DFT results

| Compound | Space group | Case | Theory | Volume per atom [Å³ per atom] | experimental value |
|---|---|---|---|---|---|
| AgPt2IrMo4 | Pmm2, orthorhombic | - | LDA | 14.7 | - |
| YSc2InN4 | P2/m | - | r²SCAN | 12.6 | - |
| Ni2FeMn | Cmmm, orthorhombic | -1.2% isotropic strain within the (100) plane | PBEsol | 10.6 | - |
| fcc Ti | - | - | PET-OMat-S (machine-learned potential) | 17.2 | Ti (P63/mmc): volume 17.66 Å³/atom (diffraction) |
| Ti8Si5Ge3 | Pm, monoclinic | uniaxial strain ε = +3% along [010] | PBEsol | 15.3 | - |
| Rb6ClBr5 | C2/m, monoclinic | +0.5% isotropic strain within the (100) plane | MACE-MPA-0 (machine-learned potential) | 36.2 | - |
| B20 RuSi | - | - | PBE | 13.3 | - |
| Ge2V3O8 | P21/c, monoclinic | - | PBE+U | 12.1 | - |
| Ge4S2SeTe | Pm, monoclinic | +2% isotropic strain within the (001) plane | rev-vdW-DF2 | 24.3 | - |
| InSc3S3Se3 | R3m, rhombohedral | - | LDA | 21.8 | - |
| Ru4MoNb3 | Pmmm, orthorhombic | pressure: 10 GPa | r²SCAN | 15.0 | - |
| Nb2MgSr3O9 | P-3m1, trigonal | uniaxial strain ε = +0.5% along [11-20] | PBE | 13.2 | - |